First-principles data

TiSc$_{2}$Te$_{4}$ in C2/m, No. 12 / r²SCAN+rVV10 / electron mass 4° off the c-axis 0.52 m₀ / electron effective mass m$_{e}$* along the b direction 1.1 m₀ / effective electron mass at 4° to the a* axis 1.3 m₀
NiCl6F2 in C2/m / r²SCAN+U+rVV10 / Ni-site V$_{zz}$ 3.57 ×10²¹ V/m² / EFG asymmetry (Ni) 0.10 / magnitude of C$_{Q}$(Ni) 14.0 MHz / highest Ni NQR frequency 7.00 MHz / F-site V$_{zz}$ 10.9 ×10²¹ V/m² / EFG asymmetry (F) 0.79
LaIr6Si4 in P-6m2 / DFT (r2SCAN) / lanthanum 5d density of states at the Fermi energy per eV per lanthanum atom 0.20 / lanthanum 4f density of states at the Fermi energy per eV per lanthanum atom 0.038 / iridium 5d density of states at the Fermi energy per eV per iridium atom 0.35 / silicon 3p density of states at the Fermi energy per eV per silicon atom 0.098
Ba$_{5}$Ge$_{3}$F in I4/mcm, No. 140 / DFT (r2SCAN) / occupation n_5p per Ba atom 6.0 / centroid of the occupied Ba 5p PDOS (E$_{F}$ = 0) -13.85 eV / occupation n_4s per Ge atom 1.7 / centroid of the occupied Ge 4s PDOS (E$_{F}$ = 0) -7.20 eV / occupation n_4p per Ge atom 3.9 / centroid of the occupied Ge 4p PDOS (E$_{F}$ = 0) -0.97 eV
KBrF$_{4}$ in I4/mcm, No. 140 / DFT (r2SCAN) / K$_{0}$ 24 GPa
ZnPd$_{4}$La$_{2}$Si$_{3}$ in P-4m2, No. 115 / DFT (r2SCAN) / La-site V$_{zz}$ -4.62 ×10²¹ V/m² / EFG asymmetry (La) 0.01 / magnitude of C$_{Q}$(La) 23.0 MHz / highest La NQR frequency 4.94 MHz / Zn-site V$_{zz}$ 4.02 ×10²¹ V/m² / EFG asymmetry (Zn) 0.00
C27H34N6RuSi3 in R3 / r²SCAN+rVV10 / C$_{11}$ 13.6 GPa / C$_{12}$ 6.2 GPa / C$_{13}$ 8.0 GPa / C$_{33}$ 11.2 GPa / C$_{44}$ 6.7 GPa / C$_{14}$ -2.3 GPa
PrMo2SbO9 in C2/c / DFT (r2SCAN) / occupation n_5p per Sb atom 1.5 / DOS-weighted average of E − E$_{VBM}$ over occupied Sb 5p states -3.11 eV / occupation n_2p per O atom 4.8 / DOS-weighted average of E − E$_{VBM}$ over occupied O 2p states -2.54 eV
Hf$_{6}$Si$_{2}$B in P-62m, No. 189 / DFT (r2SCAN) / unscreened free-electron (Drude) plasma energy 3.18 eV / lowest of the three principal unscreened plasma energies 2.13 eV / lowest-energy plasmon 18.44 eV / solar absorptance of an opaque sample 46 % / luminous transmittance of a 10 nm thick film 18 % / spectral width of the hyperbolic regime 0.00 eV
BiMgLa$_{2}$ in P4/mmm, No. 123 / r²SCAN+rVV10 / average La Bader charge 0.98 e / average Mg Bader charge -0.35 e / average Bi Bader charge -1.61 e
Sn$_{3}$In$_{4}$O$_{12}$ in P1, No. 1 / GW (G0W0 from r²SCAN) / computed smallest valence-to-conduction band separation at the same k-point 3.07 eV / Z$_{VBM}$ 0.76 / renormalisation factor Z at the conduction-band minimum 0.83 / computed electronic band gap E$_{g}$ with SOC included 3.03 eV / computed spin-orbit-corrected direct band-gap energy 3.07 eV [expt.: Sn3In4O12 (R-3): optical gap 3.5 eV (rough estimate from transmission spectrum, degenerate n-type sputtered film, optical transmission); Sn3In4O12 (alloy, R-3): optical gap 3.8 eV (film, UV absorption edge)]
TaTmCa$_{2}$O$_{6}$ in P2$_{1}$/c, No. 14 / DFT (r2SCAN) / average electron effective mass 1.10 m₀
Au$_{6}$ScY$_{5}$ in Immm, No. 71 / DFT (r2SCAN) / absorption cross section per particle volume (C$_{abs}$/V) for a small sphere immersed in water, 400 to 700 nm 29 μm²/μm³ / absorption cross section per particle volume (C$_{abs}$/V) for a small sphere immersed in water, 700 to 1350 nm 7.1 μm²/μm³
PaTl$_{2}$RbF$_{8}$ in I-4m2, No. 119 / DFT (r2SCAN) / occupation n_6d per Pa atom 1.3 / DOS-weighted average of E − E$_{VBM}$ over occupied Pa 6d states -3.77 eV / occupation n_5f per Pa atom 1.3 / DOS-weighted average of E − E$_{VBM}$ over occupied Pa 5f states -2.65 eV / occupation n_2p per F atom 5.5 / DOS-weighted average of E − E$_{VBM}$ over occupied F 2p states -2.50 eV
CuIn5Te8 in C2 / r²SCAN+rVV10 / average Cu Bader charge 0.21 e / average In Bader charge 0.79 e / average Te Bader charge -0.52 e
Ba2PtIn2 in C2/m / DFT (r2SCAN) / ε″ (interband, 3 eV) 8.9 / ε″ (interband, 5 eV) 3.6
CoO$_{2}$ in Pnnm, No. 58 / r²SCAN+U / net spin moment 0.3 Bohr magnetons per atom
Hf6RuIn2 in P-62m / DFT (r2SCAN) / absorption cross section per particle volume (C$_{abs}$/V) for a small sphere immersed in water, 400 to 700 nm 15 μm²/μm³ / absorption cross section per particle volume (C$_{abs}$/V) for a small sphere immersed in water, 700 to 1350 nm 5.9 μm²/μm³
Tl2TiCl2F4 in C2/m / DFT (r2SCAN) / cell volume per atom 20 Å^3/atom
half-Heusler BiPdSc / hybrid DFT (HSE06) / computed smallest valence-to-conduction band separation at the same k-point 0.58 eV / computed electronic band gap E$_{g}$ with SOC included 0.23 eV / computed spin-orbit-corrected direct band-gap energy 0.53 eV
Pb$_{3}$Cs$_{4}$Cl$_{10}$ in I4/mmm, No. 139 / r²SCAN shifted to the HSE06 gap + spin-orbit coupling / computed offset of the absorption onset above the band gap 0.00 eV / photon energy hν at the 10 per micron onset of direct absorption 3.34 eV / direct absorption coefficient at 589 nm 2.7 per μm / maximum theoretical PV efficiency for a 0.5-micrometer-thick absorber (direct absorption only) 23.3 %
Ag$_{2}$CaSe$_{2}$ in P-3m1, No. 164 / DFT (r2SCAN) / bulk/shear modulus ratio 2.38 / longitudinal sound velocity v$_{L}$ 3.87 km/s / S-wave velocity V$_{S}$ 2.01 km/s / average elastic wave velocity v$_{m}$ 2.25 km/s / characteristic Debye temperature Θ 235 K / amorphous limit of the lattice thermal conductivity 0.54 W/(m·K)
Y$_{3}$SbP$_{2}$ in P-3m1, No. 164 / DFT (r2SCAN) / K$_{0}$ 80 GPa
Na$_{2}$CaMnAl$_{2}$P$_{2}$O$_{10}$H$_{2}$F$_{4}$ in P-1, No. 2 / r²SCAN+U / average Na Bader charge 0.91 e / average Ca Bader charge 1.68 e / average Mn Bader charge 1.63 e / average Al Bader charge 2.62 e / average H Bader charge 0.62 e / average P Bader charge 3.88 e